Computed values

C2H6Br2SSe [#14], external pressure of 1 GPa
functional: HSE06+D3(BJ)
volume: 14 Å³/atom
observed: C2H6Br2SSe (P21/c) at ambient pressure: volume 14.88 Å³/atom (100 K, diffraction)